First-principles data

PET-OMAD-S (machine-learned potential) gives CdHg3STe3 (space group Pmm2) (+1.5% [100] uniaxial strain) (remark: without LO-TO splitting) a highest zone-center phonon of 232 cm⁻¹.

r2SCAN meta-GGA predicts that the calcium gallium arsenide CaGa2As2 (space group R-3m) (remark: without LO-TO splitting) has a highest zone-center phonon of 286 cm⁻¹.

revPBE+D3(BJ)-ATM predicts that h-NSc (space group P63/mmc) (-3% [0001] uniaxial strain) (remark: without LO-TO splitting) has a highest zone-center phonon of 550 cm⁻¹. Experiment gives NSc (Fm-3m) a highest zone-centre phonon of 340.7 cm⁻¹ (film, spectroscopic ellipsometry).

MACE-MPA-0 (machine-learned potential) predicts that the tin titanium oxide SnTiO3 (space group Imma) (remark: without LO-TO splitting) has a highest zone-center phonon of 726 cm⁻¹. Experiment gives SnTiO3 (R-3) a highest zone-centre phonon of 706 cm⁻¹ (powder, 300 K, Raman).

DFT (PBEsol) gives a two-dimensional crystal of potassium iodide KI (remark: without LO-TO splitting) a highest zone-center phonon of 112 cm⁻¹.

PET-OMAD-S (machine-learned potential) gives cubic Cs3Sb (remark: without LO-TO splitting) a highest zone-center phonon of 73 cm⁻¹.

r2SCAN meta-GGA gives GaAlSb2 (space group P-4m2) (-3% biaxial strain in the (001) plane) (remark: without LO-TO splitting) a highest zone-center phonon of 345 cm⁻¹.

DFT (PBEsol) gives rock-salt CZr (space group Fm-3m) (remark: without LO-TO splitting) a highest zone-center phonon of 444 cm⁻¹. Experiment gives it a zone-centre TO phonon of 13 THz (zone-centre optical mode, TO and LO not distinguished).

PET-OMat-S (machine-learned potential) predicts that NiO6SiY2 (space group P4/mmm) (remark: without LO-TO splitting) has a highest zone-center phonon of 892 cm⁻¹.

vdW-DF-C09 predicts that beta-GaS (space group P63/mmc) (+2% biaxial strain in the (0001) plane) (remark: without LO-TO splitting) has a highest zone-center phonon of 351 cm⁻¹. As measured, unstrained GaS (β, P63/mmc) has a highest zone-centre phonon of 360.7 cm⁻¹ (293 K, A1g, Raman-active modes, Raman scattering).

rigid-ion Morse (force field) gives ordered Ge0.25Si0.75O2 (space group Cmmm) (remark: without LO-TO splitting) a highest zone-center phonon of 1022 cm⁻¹.

revPBE+D3 predicts that the strontium calcium oxide Sr2CaO3 (space group P-3m1) ((0001) biaxial strain, ε∥ = +2.4%, ε⊥ = 0) (remark: without LO-TO splitting) has a highest zone-center phonon of 445 cm⁻¹.

DFT (PBE) gives fluorite TiO2 (space group Fm-3m) (remark: without LO-TO splitting) a highest zone-center phonon of 561 cm⁻¹. In experiments on TiO2 (rutile, P42/mnm), the highest zone-centre phonon is 826 cm⁻¹ (Raman-active B2g mode).

MACE-MPA-0 (machine-learned potential) gives the yttrium tantalum oxide Y2Ta2O9 (space group C2/m) (remark: without LO-TO splitting) a highest zone-center phonon of 906 cm⁻¹.

DFT (PBEsol) predicts that the rubidium niobium oxide Rb3NbO8 (space group I-42m) (at the lattice parameters of K3NbO8) (remark: without LO-TO splitting) has a highest zone-center phonon of 922 cm⁻¹. As measured, unstrained Rb3NbO8 (I-42m) has a highest zone-centre phonon of 838 cm⁻¹ (powder, Raman).

DFT (PBEsol) gives ordered WGe0.5Si0.5 (space group P-6m2) (remark: without LO-TO splitting) a highest zone-center phonon of 437 cm⁻¹.

PET-OMat-S (machine-learned potential) predicts that intermetallic Ir3Co5 (space group Cmm2) (remark: without LO-TO splitting) has a highest zone-center phonon of 230 cm⁻¹.

PET-OMAD-S (machine-learned potential) predicts that intermetallic Ti3Ta2 (space group P3m1) (remark: without LO-TO splitting) has a highest zone-center phonon of 244 cm⁻¹.

optB86b-vdW gives antiperovskite Ca3OSn (space group Pm-3m) ((001) biaxial strain, ε = -0.75%) (remark: without LO-TO splitting) a highest zone-center phonon of 320 cm⁻¹.

DFT (PBEsol) predicts that ordered PbS0.5Se0.5 (space group R-3m) (at a pressure of 1 GPa) (remark: without LO-TO splitting) has a highest zone-center phonon of 193 cm⁻¹.

SCAN gives CuAu-type In0.5Ga0.5As ((001) biaxial strain, ε = +1.5%) (remark: doubtful: the result may have an error that comes from the set-up or the analysis; without LO-TO splitting) a highest zone-center phonon of 251 cm⁻¹.

r2SCAN meta-GGA gives the hafnium niobium carbide HfNbC2 (space group P4/mmm) (remark: without LO-TO splitting) a highest zone-center phonon of 618 cm⁻¹.

SevenNet-l3i5 (machine-learned potential) gives the aluminum nickel nitride Al3NiN (space group Pm-3m) (remark: without LO-TO splitting) a highest zone-center phonon of 562 cm⁻¹.

DFT (PBEsol) gives rhombohedral BiFeO3 (space group R3c) (at a pressure of 5 GPa) (remark: without LO-TO splitting) a highest zone-center phonon of 586 cm⁻¹. When BiFeO3 (R3c) at ambient pressure is measured, the highest zone-centre phonon is 598.84 cm⁻¹ (E mode, highest Raman-active mode).

PBE+D3(BJ) predicts that ordered GaTe0.5Se0.5 (space group P-3m1) ((0001) biaxial strain, ε = +1.2%) (remark: without LO-TO splitting) has a highest zone-center phonon of 290 cm⁻¹.

MACE-MPA-0 (machine-learned potential) predicts that Cd5PbS2Se4 (space group Cm) (remark: without LO-TO splitting) has a highest zone-center phonon of 242 cm⁻¹.

PET-OMat-S (machine-learned potential) predicts that a sheet of WSeTe (+0.5% biaxial strain in its plane) (remark: without LO-TO splitting) has a highest zone-center phonon of 274 cm⁻¹.

PET-OMAD-S (machine-learned potential) gives ordered AlP0.75As0.25 (space group Amm2) (at the lattice parameters of Al4P3Sb) (remark: without LO-TO splitting) a highest zone-center phonon of 390 cm⁻¹.

PET-OMat-S (machine-learned potential) gives ordered Si0.5Sn0.5 (space group R-3m) ((11-20) biaxial strain, ε∥ = +2%, ε⊥ = 0) (remark: without LO-TO splitting) a highest zone-center phonon of 411 cm⁻¹.

DFT (PBE) gives the hafnium titanium silicide HfTiSi (space group F-43m) (remark: without LO-TO splitting) a highest zone-center phonon of 229 cm⁻¹.

DFT (PBEsol) predicts that hexagonal CdSe (remark: without LO-TO splitting) has a highest zone-center phonon of 186 cm⁻¹.

DFT-LDA gives GaInPSb (space group P3m1) ((0001) biaxial strain, ε∥ = +2.4%, ε⊥ = 0) (remark: without LO-TO splitting) a highest zone-center phonon of 323 cm⁻¹.